Simulation summary

Task: estimate the GGA-PBEsol result for Ca₂Au₅Al₂ (P4/mmm, No. 123) (ε_biax = +1% in the (100) plane).
Answer: mean atomic volume 20 Å³ per atom

Task: estimate the r2SCAN+rVV10 result for PbZnSSe (R3m, No. 160).
Answer: mean atomic volume 27 Å³ per atom

Q: What does PBEsol+D3 give for argon (Fm3̄m, No. 225) (2 GPa)?
A: The mean atomic volume is 27 Å³ per atom.

Q: What does PET-OMAD-S (machine-learned potential) give for Ge₃Si₂C (Cm, No. 8) (3 GPa)?
A: The mean atomic volume is 17 Å³ per atom.

Q: What does PET-OMAD-S+D3(BJ) (machine-learned potential) give for carbon disulfide (P4₂/mnm, No. 136) (0.5 GPa)?
A: The mean atomic volume is 22 Å³ per atom.

Task: estimate the r²SCAN result for Cu₃Se₂ (R32, No. 155) (ε_biax = +3.6% in the (0001) plane).
Answer: mean atomic volume 17 Å³ per atom
Experimentally, unstrained Cu3Se2 (P-421m) has a volume of 17.54 Å³/atom (diffraction).

Q: What does GGA-PBEsol give for ZrMo₂CrN₄ (P3m1, No. 156)?
A: The mean atomic volume is 10 Å³ per atom.

Q: What does r²SCAN give for Nb₄CoPt₃Ge₄ (Pm, No. 6)?
A: The mean atomic volume is 15 Å³ per atom.